With PET-OMat-S (machine-learned potential), we obtain for tetragonal La$_2$ScZn (space group P4mm) (remark: without LO-TO splitting) a highest zone-center phonon of 166 cm-1.
Calculations on cubic LaNiBi (space group F$\bar{4}$3m) (+3.6% shear deformation between [001] and [110]) with HISS+SOC (remark: without LO-TO splitting) yield a highest zone-center phonon of 142 cm-1.
Calculations on monoclinic BiSbTe$_3$ (space group P2/m) (at 0.5 GPa) with optB88-vdW (remark: without LO-TO splitting) yield a highest zone-center phonon of 149 cm-1. As measured, BiSbTe3 (alloy, R-3m) at ambient pressure has a highest zone-centre phonon of 155.5 cm⁻¹ (Raman).
With rVV10, we obtain for tetragonal TaNb$_3$Se$_2$ (space group P4mm) ((001) biaxial strain, ε$_∥$ = +3%, ε$_⊥$ = 0) (remark: without LO-TO splitting) a highest zone-center phonon of 242 cm-1.
Calculations on 2H-copper aluminum oxide (space group P6$_3$/mmc) (ε$_{biax}$ = -1.2% in the (11$\bar{2}$0) plane) with r²SCAN (remark: without LO-TO splitting) yield a highest zone-center phonon of 880 cm-1. Experimentally, unstrained CuAlO2 (rhombohedral delafossite, R-3m) has a highest zone-centre phonon of 767.2 cm⁻¹ (Raman spectroscopy).
With r²SCAN, we obtain for spinel nickel germanate (ε$_{biax}$ = -1% in the (001) plane) (remark: without LO-TO splitting) a highest zone-center phonon of 750 cm-1.
Calculations on RbNaTeCl6 (space group P312) with r²SCAN (remark: without LO-TO splitting) yield a highest zone-center phonon of 278 cm-1.
With HSE, we obtain for orthorhombic AgTaWMo (space group Pmmm) (remark: without LO-TO splitting) a highest zone-center phonon of 252 cm-1.
Calculations on MgZnSeS (space group P1) (-2.4% biaxial strain in the (001) plane) with r²SCAN (remark: without LO-TO splitting) yield a highest zone-center phonon of 362 cm-1.
With PET-OMAD-S (machine-learned potential), we obtain for orthorhombic ZrSnO$_4$ (space group Cmmm) (at 2 GPa) (remark: without LO-TO splitting) a highest zone-center phonon of 747 cm-1.
With PET-OMat-S (machine-learned potential), we obtain for tetragonal Ti$_3$MnFe$_2$ (space group P4/mmm) (at 2 GPa) (remark: without LO-TO splitting) a highest zone-center phonon of 363 cm-1.
With rVV10, we obtain for monoclinic chlorine monofluoride (ClF) (space group P2$_1$/c) (remark: without LO-TO splitting) a highest zone-center phonon of 610 cm-1.